{"formula": "AlGaIn2As4", "sg": "Cm, No. 8", "xc": "vdW-DF", "calculated lowest direct band-gap energy E_dir [eV]": 0.383}
{"formula": "VHf2N3", "sg": "P-3m1, No. 164", "xc": "PET-MAD-S 1.6 (machine-learned potential)", "elastic constant C44 [GPa]": 181.8, "Poisson's ratio (Voigt–Reuss–Hill average)": 0.261, "polycrystalline longitudinal elastic wave velocity vl [km s⁻¹]": 6.116, "isotropic aggregate VS [km s⁻¹]": 3.479, "Debye temperature from elastic constants [K]": 522.9}
{"formula": "ReSnTe4", "sg": "P3m1, No. 156", "xc": "r2SCAN+rVV10", "volumetric mass density [g/cm^3]": 7.870, "⟨dNN⟩ [Å]": 2.818, "unit-cell edge length a [Å]": 3.974, "unit-cell edge length c [Å]": 12.58, "average nearest-neighbor distance at the 6-coordinate Re site [Å]": 2.719}
{"formula": "cuprite dicopper oxide", "case": "under uniaxial strain of +0.75% in the [001] direction", "xc": "PBE+D3(BJ)", "calculated lowest direct band-gap energy E_dir [eV]": 0.526, "experiment": "unstrained Cu2O (cuprite, Pn-3m): band gap = 2.1 eV"}
{"formula": "Nb5TaAs3P3", "sg": "Cm, No. 8", "xc": "PET-OMat-S (machine-learned potential)", "enthalpy of formation [eV atom⁻¹]": -0.8}
{"formula": "Nb3MoO8", "sg": "Cmmm", "xc": "HSEsol", "calculated bandgap [eV]": 0.0}
{"formula": "Sn2PtS5Se", "sg": "P3m1", "case": "+1% uniaxial strain along [0001], other dimensions held", "xc": "PBE+D3(BJ)", "⟨dNN⟩ [Å]": 2.536, "minimum distance from Sn to its nearest neighbors [Å]": 2.578, "longest Sn bond length in the first coordination shell [Å]": 2.676}
{"formula": "Hf2ScKO6", "sg": "Amm2, No. 38", "xc": "r2SCAN meta-GGA", "remark": "doubtful", "electron effective mass [m₀]": 2.10}
{"formula": "SiGe", "sg": "P63mc", "xc": "Tersoff (force field)", "remark": "without LO-TO splitting", "ω_max(Γ) [cm^-1]": 506, "experiment": "Si0.5Ge0.5 (diamond-type random alloy, Fd-3m): highest zone-centre phonon = 490 cm⁻¹ (film, 300 K, Raman scattering)"}
{"formula": "CoAu6Si", "sg": "P4/mmm", "case": "on the lattice of CoPd6Si", "xc": "DFT-LDA", "near-Fermi-level density of states (DOS, window half-width ≈ 0.4 eV) [states/eV per atom]": 0.657, "largest local spin magnetic moment μ_spin [Bohr magnetons]": 0.711}
{"formula": "L12 Ni3Pt", "sg": "Pm-3m", "xc": "DFT (PBE)", "Debye temperature from elastic constants [K]": 387.9}
{"formula": "B2 CoTi", "xc": "DFT (PBEsol)", "remark": "doubtful", "spin polarisation in the vicinity of the Fermi level [%]": 12.64}
{"formula": "MgSn2Cd3O6", "sg": "P4mm, No. 99", "xc": "optB88-vdW", "remark": "doubtful: the average over energy may be far from the value at the Fermi level itself, and can even change the other way", "near-Fermi-level density of states (DOS, window half-width ≈ 0.4 eV) [states/eV per atom]": 0.073}
{"formula": "K2ClBr", "sg": "P4mm, No. 99", "xc": "DFT-LDA", "average volume per atom [Å³/atom]": 26}
{"formula": "PbYPS", "sg": "P4/mmm, No. 123", "case": "+2.4% (001) biaxial strain", "xc": "DFT (PBE)", "average volume per atom [Å³/atom]": 26}
{"formula": "HfNbCr2Mo4", "sg": "P4/mmm", "case": "+1% uniaxial strain along [001]", "xc": "r2SCAN meta-GGA", "mean ε_trans [%]": -0.279}
{"formula": "ZnAgCd2", "sg": "Fm-3m, No. 225", "xc": "PET-OMAD-S (machine-learned potential)", "enthalpy of formation [eV atom⁻¹]": 0.0}
{"formula": "NbZr", "sg": "R-3m, No. 166", "xc": "DFT (PBE)", "near-Fermi-level density of states (DOS, window half-width ≈ 0.2 eV) [states/eV per atom]": 1.527, "mean magnitude of the group velocity on the Fermi surface [10⁵ m/s]": 4.677}
{"formula": "InBP2", "sg": "P-4m2", "case": "+4.5% biaxial strain in the (001) plane", "xc": "r2SCAN meta-GGA", "strain energy per atom [meV/atom]": 36.14, "average in-plane stress (tensile positive) [GPa]": 6.819}
{"formula": "FeAs2", "sg": "Pnnm", "xc": "DFT (PBE)", "average volume per atom [Å³/atom]": 15, "experiment": "volume = 15.19 Å³/atom (diffraction)"}
{"formula": "wurtzite lithium chloride", "case": "under uniaxial strain of +1.6% in the [0001] direction", "xc": "DFT (PBE)", "mean ε_trans [%]": -0.467}
{"formula": "PtCo2Fe3", "sg": "P-3m1, No. 164", "case": "applied [11-20]–[0001] shear of +1.12%", "xc": "DFT (PBEsol)", "calculated bandgap [eV]": 0.0}
{"formula": "Pt2YKP2", "sg": "Pmm2, No. 25", "xc": "PET-MAD-S 1.6 (machine-learned potential)", "Hill shear modulus [GPa]": 31.78, "Young's modulus (Voigt–Reuss–Hill average) [GPa]": 85.24}
{"formula": "TiHfPb2O6", "sg": "Pmm2, No. 25", "case": "ε_biax = +1.6% in the (001) plane, all other strains zero", "xc": "MS2", "electron effective mass [m₀]": 0.32}